formula; symmetry; case; theory; result; lab value
NiSi2 (nickel disilicide); Fm-3m, No. 225; (110) facet, film thickness 5.7 Å; PET-OMat-S (machine-learned potential); E_surf 1.24 J m⁻²; -
spinel cadmium chromium sulfide; -; -; r2SCAN+rVV10; net magnetic moment μ 0.86 μ_B/atom; saturation moment per atom 0.8286 μB (single crystal, 4.5 K, SQUID magnetometry at 1 T)
In4GaAlAs6; P1; neutral In vacancy (site 2 of 4), 36-atom cell; LDA; "mean outward relaxation of the nearest neighbours around the defect -0.416 Å; maximum atomic displacement in the host lattice 0.513 Å"; -
Ge2SbAlTe5; P3m1, No. 156; -; rVV10; "cell length a 4.253 Å; unit-cell edge length c 17.10 Å"; -